Computed values

With PET-OMat-S (machine-learned potential), we obtain for As1 P1 Sn1 Zn1 in Pmm2 ([010] axis strained uniaxially by -1%) an atomic volume of 24.6 A^3/atom.
Calculations on Hf1 O4 Zr1 in C2/m with MACE-MPA-0 (machine-learned potential) yield an atomic volume of 11.2 A^3/atom.
With LDA, we obtain for Cd1 Hg1 S1 Se1 in R3m an atomic volume of 26.1 A^3/atom.
With r²SCAN, we obtain for Al1 Li2 Rh1 in F-43m an atomic volume of 13.3 A^3/atom. Experimentally, it has a volume of 13.57 Å³/atom (diffraction).
With PBE+D3(BJ), we obtain for Ga1 S1 in P-6m2 an atomic volume of 21.4 A^3/atom. Experiment gives Ga1 S1 (P63/mmc) a volume of 21.57 Å³/atom (diffraction).
With LDA, we obtain for wurtzite CdSe in P63mc an atomic volume of 27.1 A^3/atom. In experiments on CdSe (P63mc), the volume is 28.05 Å³/atom (diffraction).
Calculations on Cd3 S4 Se3 Zn4 in R3m with GGA-PBEsol yield an atomic volume of 22.9 A^3/atom.
Calculations on beta-cristobalite SiO2 in Fd-3m with GGA-PBE yield an atomic volume of 17.3 A^3/atom. Experiment gives SiO2 (Fd-3m) a volume of 15.04 Å³/atom (diffraction).
Calculations on Ge1 N4 Si2 in Pm ([010] axis strained uniaxially by +1.5%) with GGA-PBEsol yield an atomic volume of 11.2 A^3/atom.
Calculations on B4 N3 Sb1 in Imm2 with PBE+D3(BJ) yield an atomic volume of 13.3 A^3/atom.
With SevenNet-0 (machine-learned potential), we obtain for InScSe3 in P63/mmc an atomic volume of 27.4 A^3/atom.
With GGA-PBE, we obtain for C1 N1 Nb1 Ta1 in P-6 ((11-20) plane strained biaxially by -0.75%) an atomic volume of 11.8 A^3/atom.
With LAK, we obtain for Sc2InHf2N5 in R-3m (+2% uniaxial strain along [11-20]) an atomic volume of 13.5 A^3/atom.
Calculations on Al1 N3 Sc1 Y1 in Imm2 ([001] axis strained uniaxially by +1.2%) with PET-OMAD-S (machine-learned potential) yield an atomic volume of 11.5 A^3/atom.
With r²SCAN, we obtain for O4 Sn1 Ti1 in Cmmm an atomic volume of 11.3 A^3/atom.
Calculations on Nb1 S1 Se1 in P-6m2 ([0001] axis strained uniaxially by -1.5%) with LDA yield an atomic volume of 18.9 A^3/atom.
With SevenNet-0+D3(BJ) (machine-learned potential), we obtain for rock-salt SrO in Fm-3m an atomic volume of 17.2 A^3/atom. When SrO (Fm-3m) is measured, the volume is 14.99 Å³/atom (diffraction).
Calculations on Nb2 O8 V1 W1 in Pmmm with GGA-PBE yield an atomic volume of 11.5 A^3/atom.
With PBE+U, we obtain for Eu1 Ge4 Pd2 Tm1 in Immm an atomic volume of 20.3 A^3/atom.
Calculations on Al3 Ga2 In3 N8 in Pm with MACE-MPA-0 (machine-learned potential) yield an atomic volume of 12.7 A^3/atom.
Calculations on 4H-SiC with SevenNet-0 (machine-learned potential) yield an atomic volume of 10.5 A^3/atom. Experimentally, SiC (R3m) has a volume of 10.33 Å³/atom (diffraction).
Calculations on SnSi2O6 in C2 with SevenNet-0+D3(BJ) (machine-learned potential) yield an atomic volume of 14.1 A^3/atom.
Calculations on Cd1 Nd1 Pd1 in P-62m with SevenNet-0 (machine-learned potential) yield an atomic volume of 23.5 A^3/atom.
With SevenNet-l3i5 (machine-learned potential), we obtain for Ga1 S4 V1 in Cmmm (at 7.5 GPa) an atomic volume of 17.4 A^3/atom.
With rev-vdW-DF2, we obtain for Ge2 O5 Sc2 in P-3m1 an atomic volume of 13.1 A^3/atom.
Calculations on Pt2GeSi in P21/m with PET-OMat-S (machine-learned potential) yield an atomic volume of 16.1 A^3/atom.
Calculations on Nb1 Si8 Ti2 Zr1 in Pm ([100] axis strained uniaxially by +1%) with GGA-PBE yield an atomic volume of 15.2 A^3/atom.
Calculations on B2 C1 Lu1 Ni2 in I4/mmm ((110) plane strained biaxially by +2.4%) with PET-OMAD-S (machine-learned potential) yield an atomic volume of 10.6 A^3/atom.
Calculations on AgAl in Cmmm with GGA-PBEsol yield an atomic volume of 16.5 A^3/atom. Experiment gives AgAl (R-3m) a volume of 17.18 Å³/atom (diffraction).
With GGA-PBE, we obtain for C2 Ge1 Si4 Sn1 in Pm (Pm configuration, 57% heteroatomic pairs) an atomic volume of 16.9 A^3/atom.
With GGA-PBEsol, we obtain for S1 Se1 Te2 Zn4 in Amm2 an atomic volume of 24.2 A^3/atom.
With GGA-PBE, we obtain for Ge3 O8 Zr1 in C222 an atomic volume of 11.8 A^3/atom.